First-principles data

| formula | symmetry | case | functional | remark | result | expt. |
|---|---|---|---|---|---|---|
| In4GaAl3Sb8 | I-4m2 | - | GGA-PBEsol | - | bulk modulus B 48 GPa | - |
| LaHgHfP3 | P21/m | - | MACE-MPA-0 (machine-learned potential) | - | bulk modulus B 66 GPa | - |
| ZrSc2Fe3Pt6 | C2/m | - | GGA-PBEsol | - | formation energy per atom -0.8 eV atom⁻¹ | - |
| In3Al2P2Sb3 | R3m | +1.5% uniaxial strain along [1-100] | GGA-PBEsol | - | lowest Γ-point phonon frequency excluding acoustic modes (imaginary reported as negative) 25.58 cm-1 | - |
| half-Heusler IrTiSb | - | - | r²SCAN | - | cell length a 6.140 Å; density 10.38 g/cm3; ⟨dNN⟩ 2.659 Å; Ir–neighbour distance averaged over the 8 closest atoms 2.659 Å | - |
| trigonal TaSnS3Se | P3m1 | - | rVV10 | - | D(E) averaged from about 0.2 eV below to about 0.2 eV above EF 0.385 states/eV per atom | - |
| monoclinic CuCdPbMgTe4 | P2/m | - | GGA-PBEsol | - | atomic volume 27 Å³/atom | - |
| monoclinic YLa3O8 | Cm | - | GGA-PBEsol | without LO-TO splitting | highest Γ-point phonon frequency 886 cm-1 | - |
| monoclinic ZnCd2MgS4 | Pm | - | GGA-PBEsol | - | static dielectric constant ε0 9 | - |
| LiBeP | P4/nmm | - | HSE06@PBE | - | calculated bandgap energy 1.8 eV | - |
| ZrSiC2 | R3m | - | SevenNet-0 (machine-learned potential) | doubtful: the cell is unstable against strain in DFT | elastic constant C44 35.33 GPa; Hill-averaged Poisson ratio 0.356; longitudinal wave velocity of the polycrystalline aggregate 7.486 km s⁻¹; polycrystalline shear wave velocity 3.536 km s⁻¹; Debye temperature derived from elastic moduli 499.4 K | - |
| cubic Zn5Sc | F-43m | fixed ScCu5 cell | r²SCAN | - | lowest Γ-point phonon frequency excluding acoustic modes (imaginary reported as negative) 94.18 cm-1 | - |
| rhombohedral NbKO3 | - | - | GW (G₀W₀@HSE06) | - | calculated direct band gap 5.136 eV | - |
| Ag3BiTe4 | I4/mmm | - | GGA-PBEsol | - | D(E) averaged from about 0.2 eV below to about 0.2 eV above EF 0.532 states/eV per atom; isotropic shear modulus μ (Hill approximation) 20.15 GPa; aggregate Young's modulus Y (VRH) 54.79 GPa; elastic constant C11 112.1 GPa; elastic constant C12 44.07 GPa; elastic constant C13 34.53 GPa | - |
| orthorhombic AgNaSe | Cmme | - | rev-vdW-DF2 | - | calculated bandgap energy 1.8 eV | - |
| cubic AlAsO4 | F-43m | - | r2SCAN+D3(BJ)-ATM | - | static dielectric constant ε0 4 | - |
| Na2TeBr6 | Fm-3m | - | rSCAN | - | electron effective mass m* 0.37 m0 | - |
| rhombohedral Ru4GeSi3 | R3 | at 8 GPa | r²SCAN | - | cell length a 6.604 Å; c-axis lattice parameter 8.191 Å; density 9.037 g/cm3; ⟨dNN⟩ 2.381 Å; shortest Si–X distance (X in the first shell) 2.372 Å; first-shell Si bond distance (max.) 2.945 Å | - |
| rock-salt SrSe | - | -1.2% biaxial strain parallel to (001) | AM05 | - | atomic volume 30 Å³/atom | unstrained SrSe (Fm-3m): volume 30.23 Å³/atom (diffraction) |
| face-centered cubic Pd | - | under biaxial strain of +1.5% in the (111) plane, other dimensions fixed | optB86b-vdW | - | ρλ perpendicular to the c-axis 4.468 10⁻¹⁶ Ω m²; ρλ along the c-axis 3.925 10⁻¹⁶ Ω m²; strain energy 8.487 meV/atom; mean in-plane stress (negative in compression) 5.715 GPa | - |
| ZnIn2TiO6 | R3 | - | r2SCANh | - | calculated direct band gap 4.011 eV | - |
| orthorhombic MoYN3 | Pmc21 | - | HSE | without LO-TO splitting | highest Γ-point phonon frequency 966 cm-1 | - |
| monoclinic Ga6Cd2ZnHf3 | C2/m | - | r²SCAN | - | atomic volume 17 Å³/atom | - |
| tetragonal Ra2TeF2 | I4/mmm | - | HSE | - | cell length a 4.488 Å; c-axis lattice parameter 14.49 Å; density 7.027 g/cm3; ⟨dNN⟩ 2.945 Å; Te–neighbour distance averaged over the 20 closest atoms 4.116 Å | - |
| tetragonal PdPtAl2 | P4/mmm | fixed Mg2PtPd cell | r²SCAN | - | D(E) averaged from about 0.2 eV below to about 0.2 eV above EF 0.382 states/eV per atom; average band velocity magnitude at EF 7.328 10⁵ m/s | - |
| orthorhombic Ni2Sc2Si | Immm | -2.25% biaxial strain parallel to (001) | GGA-PBEsol | - | lowest Γ-point phonon frequency excluding acoustic modes (imaginary reported as negative) 159.9 cm-1 | - |
| rhombohedral ScK2RbCl6 | R-3 | uniaxial [11-20] strain of +1.5% | GGA-PBEsol | - | strain energy 0.400 meV/atom; longitudinal stress in uniaxial tension (+) or compression (−) 0.277 GPa | - |
| K2SbO3F | I4mm | - | r²SCAN | - | hole effective mass mh* harmonically averaged over directions 1.327 m0 | - |
| cubic HgMgRb2F6 | Fm-3m | - | mBEEF | doubtful | hole effective mass mh* harmonically averaged over directions 4.399 m0 | - |
| monoclinic MoOBr2I2 | C2/m | +0.75% biaxial strain parallel to (001) | PBEsol+DMFT | - | maximum long-time d-shell magnetic moment in the paramagnetic phase 0.191 μ_B; largest instantaneous d-shell moment m_inst 1.725 μ_B; quasi-particle mass in units of the bare band mass 1.091 | - |
| Zr2S | P63/mmc | +1.5% uniaxial strain along [0001], other dimensions held | HSEsol | without LO-TO splitting | highest Γ-point phonon frequency 327 cm-1 | - |
| Tl4SSe | C2/m | - | rVV10 | - | bulk modulus B 23 GPa | - |